V₂Au [#12], under uniaxial strain of -2.4% in the [001] direction; r²SCAN+SOC; calculated band gap 0.00 eV
inverse spinel magnesium orthotitanate [#74]; DFT (PBEsol) (remark: without LO-TO splitting); top optical phonon 686 cm⁻¹ [observed: Mg2TiO4 (alloy, Fd-3m): highest zone-centre phonon = 728 cm⁻¹ (Raman spectroscopy)]
NiAs-type SnCu, (0001) in-plane biaxial strain of -1%; HISS (remark: without LO-TO splitting); top optical phonon 229 cm⁻¹
HgZnSSe [R3m]; PET-OMAD-S (machine-learned potential); volume 23.8 Å³ per atom
HfNi₄Au [#216]; PET-OMat-S (machine-learned potential); energy of formation -0.45 eV per atom
Sc2ZnGeO6 [R3]; DFT (PBEsol) (remark: without LO-TO splitting); top optical phonon 650 cm⁻¹
Sr₄ZnMg [#123]; SG4; volume 38.6 Å³ per atom
tetrataenite (NiFe), +1.2% shear, axes [001] and [100]; HISS (remark: doubtful: it relaxed to a cell whose proportions differ from the given one's by over 8%; without LO-TO splitting); top optical phonon 312 cm⁻¹
Ca₂CdTe₃ [#164]; r2SCAN meta-GGA (remark: without LO-TO splitting); top optical phonon 222 cm⁻¹
Sb₃Ga₂N₄As [#160]; r²SCAN+SOC; density of states within about 0.2 eV of the Fermi level 0.237 states/eV per atom
lanthanum oxytelluride (La₂O₂Te) [#164]; MACE-MPA-0 (machine-learned potential); volume 22.7 Å³ per atom [observed: La2O2Te (I4/mmm): volume = 22.13 Å³/atom (diffraction)]
W2OF8 [C2/m], +2.4% biaxial strain in the (001) plane; HSE06 hybrid DFT; calculated smallest direct gap 1.195 eV
TiCr₂ [#227], +3% (001) biaxial strain, out-of-plane dimension fixed; MACE-MPA-0 (machine-learned potential) (remark: without LO-TO splitting); top optical phonon 329 cm⁻¹
SrRhSi [#129]; r2SCAN meta-GGA (remark: without LO-TO splitting); top optical phonon 359 cm⁻¹
Ca₂AuGa₃ [#8]; HSE06 hybrid DFT; volume 21.5 Å³ per atom
YAgSe₂ [#156], with the lattice vectors of YAgS₂; rSCAN; calculated smallest direct gap 2.416 eV
molybdenum (Mo) [#227]; DFT (PBEsol); volume 15.9 Å³ per atom [observed: Mo (Im-3m): volume = 15.57 Å³/atom (diffraction)]
LiCuZn₂ [#194]; PET-MAD-S 1.6 (machine-learned potential); bulk modulus 62 GPa
PbBrI [R-3m], +2% biaxial strain in the (0001) plane; HSE12s; calculated band gap 2.83 eV
copper germanium telluride (Cu₂GeTe₃) [#44], under uniaxial strain of -2.25% in the [001] direction; r2SCAN meta-GGA; lattice constant a 4.336 Å; lattice constant b 12.72 Å; lattice constant c 5.798 Å; density 6.048 g/cm³; mean distance to the nearest neighbour 2.562 Å; shortest distance from Ge to its first shell of neighbours 2.613 Å [observed: Cu2GeTe3 (Imm2): a = 4.212 Å (X-ray powder diffraction, on the paper's own axes); unstrained Cu2GeTe3 (phase not stated): density = 5.92 g/cm³]
La₃Tl₃Se₂STe₃ [#8]; DFT (PBEsol); volume 32.9 Å³ per atom
Si₂SeS₃ [#164]; PET-OMat-S+D3(BJ) (machine-learned potential); shear modulus (Hill average) 22.04 GPa; Young's modulus (Hill average) 56.33 GPa; elastic constant C11 183.4 GPa; elastic constant C12 45.30 GPa; elastic constant C13 17.11 GPa; elastic constant C33 23.88 GPa
TiSi₃C₄ [#156]; GFN1-xTB (tight binding); calculated band gap 0.52 eV
Mg₃ZnO₄ [#123]; r2SCAN meta-GGA; calculated band gap 3.36 eV